| formula | space group | system | functional | remark | result | observed |
|---|---|---|---|---|---|---|
| BeCdSi2P4 | I-4 | at 8 GPa | PBE | - | lowest optical phonon at the zone centre (negative if imaginary) 92.87 cm⁻¹; mean electronic relative permittivity 10.54; long-wavelength refractive index (mean over directions) 3.247 | - |
| In2GaAlO6 | P-6m2 | - | PBEsol | - | calculated smallest direct gap 2.169 eV | - |
| Zn3In2Si3N8 | Pm | - | PBEsol | doubtful | formation energy -0.5 eV per atom | - |
| ZrHfO4 | R-3m | - | MACE-MPA-0 (machine-learned potential) | - | volume 11 Å³ per atom | - |
| GeSSe | - | isolated sheet | r²SCAN | - | calculated band gap 0.4 eV | - |
| Ti2CO2 | I4/mmm | at 6 GPa | r2SCAN+D3(BJ) | doubtful | density of states within about 0.2 eV of the Fermi level 0.059 states/eV per atom | - |
| VReS4 | - | sheet, -2% biaxial strain in its plane | BLYP | - | calculated band gap 1.4 eV | - |
| CoAgCu2 | P4/mmm | at 5 GPa | EAM (force field) | - | volume 13 Å³ per atom | - |
| HfTi4N5 | I4/m | - | GFN1-xTB (tight binding) | without LO-TO splitting | highest zone-center phonon frequency 501 cm⁻¹ | - |
| NaNbS2 | P6_3/mmc | biaxial ε∥ = -1.5%, (11-20) plane | PBEsol | - | volume 17 Å³ per atom | unstrained NaNbS2 (P63/mmc): volume 17.81 Å³/atom (diffraction) |
| cubic Ag2O | Pn-3m | -1.5% biaxial strain in the (001) plane, other dimensions held | HSE06 | - | calculated smallest direct gap 1.284 eV | unstrained Ag2O (Pn-3m): band gap 1.2 eV (approximate value) |
| CaGa2 | P6/mmm | - | PET-MAD-S 1.6 (machine-learned potential) | doubtful: it relaxed to a cell whose proportions differ from the given one's by over 8% | formation energy -0.6 eV per atom | CaGa2 (P63/mmc): formation enthalpy -116 kJ/mol, or -0.402 eV per atom (give or take 0.05, at 298 K, by liquid-gallium solution calorimetry) |